First-principles data

Formula	Symmetry	Case	measured	Functional	Remark	Result
(010) orthorhombic TiW3 surface	No. 71	8.9 Å thick film	-	r²SCAN	-	avg. NN distance rNN 2.674 Å; film thickness (nucleus to nucleus) 6.747 Å; min. internuclear distance 2.643 Å
(10-11) rhombohedral ZrTa2Ir2Ga2 surface	No. 166	7.4 Å thick film	-	LDA	-	electronic density of states near the Fermi level (within about 0.2 eV) 0.704 states/eV per atom
antiperovskite PdCu3N	-	substitutional lead impurity at the palladium site (Pb_Pd), 1 out of 8	-	r²SCAN	-	a-axis length 3.876 Å; average distance from the impurity site to the 12 nearest atoms 2.844 Å; volume change per atom 2.557 %
trigonal LaAgS2O8	No. 164	-	-	PBEsol	doubtful	hole effective mass mh* harmonically averaged over directions 3.975 m0
chalcopyrite ZnSnAs2	-	substitutional cobalt impurity at the zinc site (Co_Zn), 1 out of 10	undoped ZnSnAs2 (I-42d): band gap = 0.59 eV (single crystal)	HSE12s	-	calculated maximum bandgap in the neighbourhood of the Fermi energy 0.839 eV; calculated E_LUMO − E_HOMO 0.839 eV; total magnetization of the cell 3 μ_B; largest single-site spin moment (m_max) 2.548 μ_B
tetragonal HfTi5Nb2N8	No. 139	-	-	r²SCAN	-	a-axis length 6.119 Å; lattice constant c 8.640 Å
tetragonal PdTl2Br4Cl2	No. 139	-	-	HSE06	-	formation energy -0.71 eV/atom
CoSnF6	R-3	-	-	r²SCAN	-	largest single-site spin moment (m_max) 2.708 μ_B
HfVF6	Fm-3m	Cr substituting for V, 1 in 4	-	r2SCAN+rVV10	-	substitutional energy 1.56 eV
Li2ZrO3	Cmmm	(100) surface, 10.5 Å film	-	r²SCAN	-	VBM depth below vacuum 5.22 eV
tetragonal Rh14CuAl	No. 123	neutral vacant rhodium site (Va_Rh) (site 1 of 5), supercell size: 32 atoms	-	N12	-	electronic density of states near the Fermi level (within about 0.4 eV) 1.351 states/eV per atom
cubic Mn2AuS4	No. 227	substitutional copper impurity at the gold site (Cu_Au), 1 out of 4	-	PBEsol	-	a-axis length 9.734 Å; average distance from the impurity site to the 4 nearest atoms 2.246 Å; volume change per atom -1.809 %